{"compound": "Tc₇Ni", "space_group": "P3̄m1", "method": "DFT-r2SCAN", "volume [Å³/atom]": 13.8}
{"compound": "HgMo3Se6", "space_group": "P-6m2", "system": "(0001) surface", "method": "r2SCAN+rVV10", "surface energy [J/m^2]": 0.20}
{"compound": "B8 BeTe", "method": "DFT-HSE06", "calculated band gap [eV]": 0.00, "measured": "BeTe (zinc blende, F-43m): band gap = 2.8 eV (300 K, indirect, optical reflection)"}
{"compound": "Fe5Co3", "space_group": "Im-3m", "method": "DFT-r2SCAN", "rigidity modulus [GPa]": 122, "Young's modulus of elasticity [GPa]": 306}
{"compound": "orthorhombic NaTaO₃", "space_group": "Pnma", "method": "DFT-r2SCAN", "volume [Å³/atom]": 11.7, "measured": "volume = 12.54 Å³/atom (diffraction)"}
{"compound": "CuAlS2", "space_group": "Pna21", "system": "bands: hse06, direction: fastest, kelvin: 500, field: 100, length: 50", "method": "ensemble Monte Carlo (on r2SCAN's valleys corrected by HSE06)", "electron ⟨v⟩ over the first 50 nm travelled at F = 100 kV/cm and T = 500 K [10⁷ cm/s]": 1.33, "MC-simulated electron mobility μ_n along the applied field at T = 500 K [cm²/(V s)]": 290}
{"compound": "CsVN₂", "space_group": "Cmce", "method": "DFT-r2SCAN", "B_0 [GPa]": 29}
{"compound": "HgNb₂O₆", "space_group": "Pbcn", "method": "DFT-r2SCAN", "ΔH_f [eV/atom]": -2.34}
{"compound": "ZnGeS₃", "space_group": "Cm", "method": "r2SCAN+D4", "B_0 [GPa]": 38}
{"compound": "CaZr2N3", "space_group": "P-3m1", "method": "DFT-r2SCAN", "reflectance difference between polarizations at 555 nm [points]": 4}
{"compound": "V₂S₅ (111) surface", "space_group": "P1", "method": "DFT-r2SCAN", "surface energy [J/m^2]": 0.21}
{"compound": "SrAgP", "space_group": "P6₃/mmc", "method": "r2SCAN+rVV10", "remark": "without LO-TO splitting", "maximum zone-center phonon frequency (no LO-TO splitting) [cm-1]": 249}
{"compound": "Li3BiO4", "space_group": "P42/mnm", "system": "temperature: 300", "method": "Boltzmann equation in PET-MAD, on a structure that the potential relaxed and DFT didn't", "mean relative phonon linewidth at 300 K (BTE, machine-learning potential) [%]": 12.88}
{"compound": "Ba₅SrTe₂O₁₂", "space_group": "I4₁/a", "method": "r2SCAN+rVV10", "volume [Å³/atom]": 16.3}
{"compound": "Al₃BS₆", "space_group": "Pc", "method": "DFT-r2SCAN", "calculated density [g/cm³]": 2.34, "cohesive energy of the solid [eV/atom]": 4.47}
{"compound": "Ti2TaSb", "space_group": "P42/mmc", "method": "DFT-r2SCAN", "ΔH_f [eV/atom]": -0.31}